First-principles data

At the r²SCAN level, cubic Ru2NbTb [Fm-3m] shows an enthalpy of formation of -0.3 eV atom⁻¹.
According to r2SCAN, of the electrons alone, at long wavelengths, cubic NbAu3Se4 [P-43m] has a birefringence Δn of 0.000 and a refractive index n of 2.849.
According to r²SCAN, cubic SrBaLi2F6 [Fm-3m] has a mass density of 4.92 g/cc, a formation energy ΔEcp relative to the most competing phases of 34 meV per atom and a cohesive energy of 5.00 eV atom⁻¹.
At the r2SCAN+rVV10 level, rhombohedral Bi2PbPo4 [R-3m] shows an enthalpy of formation of -0.2 eV atom⁻¹.
According to GGA-PBEsol, tetragonal Pd2KSi2 [I4/mmm] has a magnetic moment per atom of 0.0 Bohr magnetons per atom.
According to r²SCAN, tetragonal Pt2LuSi2 [I4/mmm] has a volume per atom of 17 Å3/atom. Experiment gives it a volume of 16.67 Å³/atom (diffraction).
At the r²SCAN level, rhombohedral Cu6NiH2 [R-3m] shows an enthalpy of formation of 0.0 eV atom⁻¹.
According to HSE, orthorhombic Ti2Na2Si2O9 [Pbcn] has a magnetic moment per atom of 0.0 Bohr magnetons per atom.
At the HSE06+D3 level, monoclinic HfI2Cl2 [P2/c] shows a theoretical minimum direct energy gap of 3.32 eV, a mass density of 5.06 g/cc and a formation energy ΔEcp relative to the most competing phases of 15 meV per atom.
According to r2SCAN+rVV10, hexagonal Zn2Sr2I [P-6m2] has an enthalpy of formation of -0.8 eV atom⁻¹.
According to r²SCAN, tetragonal Bi2YO4Cl [P4/mmm] has a theoretical minimum direct energy gap of 2.16 eV.
According to r²SCAN, tetragonal TcScB2 [I4_1md] has an enthalpy of formation of -0.7 eV atom⁻¹.
At the r2SCAN+rVV10 level, orthorhombic ThSiH [Cmcm] shows a formation energy ΔEcp relative to the most competing phases of -71 meV per atom and a total density of states (TDOS) at EF of 0.43 per eV per atom.
According to r2SCAN+rVV10, hexagonal rubidium telluride [P6_3/mmc] has an enthalpy of formation of -1.2 eV atom⁻¹.
At the HSE level, rhombohedral La2TeF4 [R-3m] shows a theoretical minimum direct energy gap of 3.22 eV.
At the HSE level, orthorhombic TaO2I [Cmcm] shows a theoretical E_gap of 1.8 eV.